Simulation summary

formula  symmetry  functional  E_f [eV per atom]  experiment
α-AlCaF5  -  r2SCAN+rVV10  -4.06  -
Ni2Mg2B3C2  I4/mmm  PBE  -0.11  -
Li2CaPd2O4  C2/m  r2SCAN  -1.65  -
Cd3Si8C8  P3m1  r2SCAN  -0.23  -
potassium hafnium selenide (K4Hf3Se14)  C2/c  r2SCAN+rVV10  -1.15  -
InTiNbO6  P42  r2SCAN  -2.73  -
lead molybdenum oxide (PbMoO4)  Cmcm  r2SCAN  -1.92  PbMoO4 (I41/a): formation enthalpy -1.83 eV/atom (solution calorimetry)
SbSF  Pnma  rev-vdW-DF2  -1.15  -
NaTiO4B  P-6c2  r2SCAN  -2.77  -
Cd5Se4I2  P-3m1  optB86b-vdW  -0.40  -
ScMg2NbC  P3m1  r2SCAN  -0.35  -
NH4InBr2  Pmm2  r2SCAN+rVV10  -0.62  -
BiB3SeS5  P2_1/c  r2SCAN+rVV10  -0.41  -
NiP2S6  P2  r2SCAN+rVV10  -0.23  -
intermetallic SrIn6Bi  P4/mmm  r2SCAN  -0.22  -
intermetallic In5Sn2  R-3m  r2SCAN+rVV10  0.06  -